DFT results

Crystal; Space group; Method; Remark; Result; expt.
C; Fd-3m, #227; PET-OMat, harmonic, on a structure that the potential relaxed and DFT didn't; without LO-TO splitting; ω_max(Γ) 1245 1/cm; highest zone-centre phonon = 1332 cm⁻¹ (diamond, single crystal, Raman)
1T-TiTe2; P-3m1; r2SCAN+D3; -; cell volume per atom 27.0 Å^3/atom; volume = 26.76 Å³/atom (diffraction)
NaBaP3O9; P2_12_12_1, #19; PBEsol; -; calculated E_g 5.49 eV; -
ZnSe (zinc selenide); -; PBE+D3; -; a-axis lattice constant 5.656 Å; a = 5.671 Å (cubic)